1. rhombohedral Cd4 Mn1 Se1 Te4 in R3m, No. 160: PBEsol (remark: not the ground state) magnetic moment 0.50 μB per atom
2. D022 VPt<sub>3</sub>, uniaxially strained by +1.5% along [110]: WC magnetic moment 0.13 μB per atom; vs observed: unstrained VPt3 (I4/mmm): saturation moment per atom = 0.025 μB (4.2 K, high-field magnetization to 150 kOe)